Calculated properties

SbI3, 2D sheet by HSE → computed energy gap 2.82 eV
AlGaN2 [P3m1], -3.6% biaxial strain in (0001), no Poisson relaxation by HSE06@PBE → computed energy gap 4.20 eV
NbInO4 [P-4m2] by GW (G0W0 from PBE) → computed energy gap 3.04 eV
YNb3C3 [P-6m2], +1.5% biaxial strain in the (0001) plane by WC → computed energy gap 0.00 eV
B1 NaI by HSE06+D3(BJ) → computed energy gap 4.61 eV; vs experiment: optical gap 5.6 eV (lowest absorption peak)
GeSiO4 [Ima2], at 1.5 GPa by HSE06@PBE → computed energy gap 5.88 eV
TiZrSn2O6 [Pmm2] by GGA-PBEsol → computed energy gap 1.76 eV
PtZrS2Se2 [P2/m] by B3LYP → computed energy gap 1.38 eV
Bi2Y2Se3Te3 [Cm], -4.5% biaxial strain in (100), no Poisson relaxation by PBE0@PBE → computed energy gap 1.87 eV
Sn3ZnO4 [P4mm] by HSE06@PBE → computed energy gap 1.81 eV
Re2Mo2S5Se3 [Pm] by optB88-vdW → computed energy gap 0.00 eV
Ge3Si [P-4m2] by GFN1-xTB (tight binding) → computed energy gap 0.20 eV
rutile GeO2 by HSE → computed energy gap 3.18 eV; vs experiment: band gap 4.6 eV (rutile)
YAlO3 [R32], -1.2% uniaxial strain along [1-100] by WC → computed energy gap 4.19 eV
alpha-quartz SiO2 [P3221] by PBE+D2 → computed energy gap 5.71 eV; vs experiment: band gap 9.0 eV (quartz, approximate)
GeBi2Sb2Te7 [P-3m1] by rev-vdW-DF2 → computed energy gap 0.24 eV